Calculated properties

| crystal | space group | case | method | remark | result | experimental value |
|---|---|---|---|---|---|---|
| Au₅Sn | R32, rhombohedral | uniaxial strain ∥ [11̄00]: -1.5% | PET-OMat-S (machine-learned potential) | - | energy relative to the unstrained cell 0.376 meV/atom; uniaxial stress, positive in tension -0.474 GPa | - |
| TiSn3S8 | R-3m | on the lattice of HfSn3S8 | PW91 | - | theoretical smallest direct gap 0.529 eV | - |
| L10 CoNi | - | - | PBEsol | without LO-TO splitting | top optical phonon 281 cm-1 | - |
| fluorite-type PtSn2 | Fm-3m | - | PBEsol | - | density of states within about 0.2 eV of the Fermi level 0.336 states/eV per atom; mean Fermi velocity 9.061 10⁵ m/s; shear modulus (Hill average) 26.91 GPa; Young's modulus (Hill average) 74.55 GPa; elastic constant C11 151.3 GPa; elastic constant C12 86.25 GPa | - |
| RbCuGaN₂ | P4̄m2, tetragonal | - | PET-OMat-S (machine-learned potential) | - | lowest optical phonon at the zone centre (negative if imaginary) 43.73 cm⁻¹ | - |
| Sn2S2SeTe | - | sheet | RPBE | doubtful: the cells may differ in a second way, such as a distortion that only some of them made, so their differences needn't come from the stated change | theoretical band gap 0.0 eV | - |
| Ca2AsCl | P3m1 | +3% biaxial strain in the (0001) plane | LDA | - | mean electronic relative permittivity 5.181 | - |
| elpasolite K2LiScF6 | Fm-3m | at 6 GPa | r²SCAN | - | volume 12 Å³/atom | - |
| T′-praseodymium cuprate | I4/mmm, tetragonal | +2.4% (001) biaxial strain, out-of-plane dimension fixed | PBE | - | mean distance to the nearest neighbour 2.228 Å; shortest distance from Cu to its first shell of neighbours 2.033 Å; longest distance from Cu to its first shell of neighbours 2.033 Å | - |
| HfS2 | - | sheet, +1.5% biaxial strain in its plane | PET-OMat-S (machine-learned potential) | - | lowest optical phonon at the zone centre (negative if imaginary) 118.2 cm⁻¹ | - |
| rhombohedral indium monoselenide | - | uniaxial strain ∥ [112̄0]: -0.8% | HSE06+D3(BJ)-ATM | - | theoretical band gap 1.1 eV | unstrained InSe (γ, R3m): band gap = 1.25 eV (single crystal, 298 K, PL peak energy, exfoliated multilayer flake about 20 nm thick, photoluminescence) |
| europium digermanide (EuGe₂) | P6/mmm, hexagonal | - | PBE | - | mean Fermi velocity 3.483 10⁵ m/s; largest spin moment on one atom 6.653 μB | - |
| La₃Ni₃Bi₄ | I4̄3d, cubic | - | PBE | - | net moment 0.0 μB/atom | - |
| cubic hafnium oxide | - | - | PBEsol | - | elastic Debye temperature 501.6 K | HfO2 (P21/c): Debye temperature = 484 K (polycrystal, from elastic constants, from sonic-resonance elastic moduli) |
| CuAlCr₄S₈ | F4̄3m, cubic | - | TASK | - | largest spin moment on one atom 3.068 μB | ordered moment = 2.2 μB (for Cr, 2 K, powder neutron diffraction) |
| titanium monosilicide (TiSi) | P4/nmm, tetragonal | - | r²SCAN | - | lowest optical phonon at the zone centre (negative if imaginary) -107.3 cm⁻¹ | - |
| HfV₄C₃ | P6₃/mmc, hexagonal | uniaxial strain ∥ [0001]: -2% | r²SCAN | - | mean transverse strain 0.493 % | - |
| CsMnI3 | P63/mmc | +2% biaxial strain in the (0001) plane | r²SCAN | - | strain normal to the (0001) plane -0.542 % | - |
| CoHfF6 | Fm-3m | - | LDA | - | volume 15 Å³/atom | - |
| cadmium diarsenide (CdAs₂) | I4₁22, tetragonal | - | PBEsol | - | volume 25 Å³/atom | - |
| Ga3N2As | P3m1 | +1% biaxial strain in the (0001) plane, other dimensions held | MS2 | - | density of states within about 0.2 eV of the Fermi level 0.098 states/eV per atom | - |
| LuNaSSe | I4₁md, tetragonal | uniaxial strain ∥ [110]: +1.5% | PBE+rVV10L | - | hole mass (harmonic mean over directions) 0.423 m_e | - |
| NaCl-type gallium phosphide | - | at 1.5 gigapascals | LDA | - | volume 16 Å³/atom | GaP (F-43m) at ambient pressure: volume = 20.24 Å³/atom (diffraction) |
| GeSi₅ | P3m1, trigonal | - | Tersoff (force field) | - | lowest optical phonon at the zone centre (negative if imaginary) 63.93 cm⁻¹ | - |